Calculated properties

Experimentally, Sb2S3 (Pnma) has a volume of 24.25 Å³/atom (diffraction). Calculations on diantimony trisulfide [R-3m] with r2SCAN+rVV10 yield a volume of 24.4 Å³/atom.
With r2SCAN+rVV10, we obtain for Hg2As3P [Cm] a free path beyond which half of the heat is carried at 300 K by the Boltzmann equation in r2SCAN of 35.7 nm and a share of the heat-carrying phonons' scattering that is by four-phonon collisions at 300 K by the Boltzmann equation in r2SCAN of 18.0 %.
When Os2Pr (P63/mmc) is measured, the saturation moment per atom is 0.487 μB. With r²SCAN, we obtain for Os2Pr [P6_3/mmc] (remark: 4f moments left out) a net moment of 0.00 μB/atom.
With r²SCAN, we obtain for F7RbSc2(130) surface [Cmmm] a surface energy of 0.45 J/m2.
Calculations on Sr2AlNbO6 [Fm-3m] (temperature: 300, grain: 20) with Boltzmann equation in r2SCAN yield a mean lattice thermal conductivity at 300 K by the Boltzmann equation in r2SCAN of 8.89 W/(m K), a lattice thermal conductivity in its worst direction at 300 K by the Boltzmann equation in r2SCAN of 8.89 W/(m K), a ratio of the best direction's lattice thermal conductivity to the worst's at 300 K by the Boltzmann equation in r2SCAN of 1.00, a mean width of the phonons, as a share of their frequency, at 300 K by the Boltzmann equation in r2SCAN of 2.07 %, a share of the lattice thermal conductivity that is tunnelling between modes at 300 K by the Boltzmann equation in r2SCAN of 8.67 % and a mean lattice thermal conductivity in r2SCAN at 300 K in grains of 20 nm of 5.8 W/(m K).
With r2SCAN+rVV10, we obtain for Be2PoTe [P3m1] a density of 6.22 g/cm³, an energy above competing phases of 13 meV/atom and a cohesive energy of 3.46 eV/atom.
With r²SCAN, we obtain for YMgSi2O5N [C2] a shear modulus of 94 GPa and a Young's modulus of 233 GPa.
With r²SCAN, we obtain for ZnGeAs2 [Pna21] a lattice thermal conductivity in its best direction at 300 K by the Boltzmann equation in r2SCAN of 16.94 W/(m K).
With r2SCAN+rVV10, we obtain for ScTe6Y [Amm2] a density of 6.44 g/cm³, a cohesive energy of 3.89 eV/atom and a states at Fermi level of 0.21 per eV per atom.
With r2SCANh, we obtain for O12Sr4Ta3Ti [Im-3m] an energy of formation of -3.23 eV/atom.
With r2SCAN with the coupling to phonons, we obtain for S3Tm4 [R-3m] a Sommerfeld coefficient γ in r2SCAN of 8.61 mJ/(mol K²).
Calculations on Si2O3 [P-62c] with r²SCAN yield a static permittivity of 4.8.
With r2SCAN+rVV10 with the gap of G₀W₀@r2SCAN, with independent particles, we obtain for Hg2I2Mg2Te3 [I-4m2] (gap: G0W0, wavelength: 193, period: 100, width: 30, height: 150) a film's refractive index n at 193 nm of 2.30 and a film's extinction coefficient k at 193 nm of 1.61.
With r²SCAN, we obtain for B2Cs2HfO9W [C222_1] a static permittivity of 8.1.
Calculations on N4Y3Zr [Cmmm] with r2SCAN, from the Fermi surface yield a mean plasma frequency of 4.87 eV.
With AMSET (r2SCAN's bands fitted to HSE06's, with spin-orbit coupling), we obtain for zinc gallium oxide spinel (temperature: 300, bands: hse06, carriers: electrons, doping: 19) a Seebeck coefficient with 10¹⁹ electrons per cm³ at 300 K by AMSET of -122 μV/K, a peak power factor with electrons at 300 K by AMSET of 3.8 μW/(cm K²), a peak power factor with electrons at 300 K by AMSET along the best axis of 3.8 μW/(cm K²), a ratio of the best axis's peak power factor with electrons at 300 K by AMSET to the worst axis's at that doping of 1.0 and a peak figure of merit with electrons at 300 K for an assumed lattice of 0.11.
With r²SCAN, we obtain for Al15Ca4Ho [R-3m] (remark: 4f moments left out) a net moment of 0.00 μB/atom.
With r2SCAN+rVV10, we obtain for the (101) surface of InSnS2 [P4/mmm] (remark: perhaps lowered by a distortion) a surface energy of 0.25 J/m2.
Calculations on InPSe2Zn2 [Imm2] (temperature: 300) with r2SCAN+rVV10 yield a lattice thermal conductivity along c at 300 K by the Boltzmann equation in r2SCAN of 11.57 W/(m K).
With r²SCAN, we obtain for Pb2TiO4 [P42/mbc] a density of 7.68 g/cm³, an energy above competing phases of 20 meV/atom and a cohesive energy of 5.25 eV/atom.
Calculations on ordered AgIn0.5Al0.5Te2 [I-4] with HSE yield a theoretical least direct gap of 1.52 eV.
With r2SCAN+rVV10, we obtain for InLiSi [P6_3mc] a bulk modulus of 55 GPa.
With GGA-PBEsol, we obtain for ScMg7N2 [P-3m1] a density of 2.25 g/cm³, an energy above competing phases of 40 meV/atom and a states at Fermi level of 0.22 per eV per atom.
With r²SCAN, we obtain for AlIr2O6 [Pnnm] (remark: the magnetic order is undecided) a largest atomic moment of 0.24 μB, a magnetisation of 0.00 T, a size of the spin polarisation at Fermi level of 0.00 % and a lead of parallel spins over the best other order of -2 meV per magnetic atom.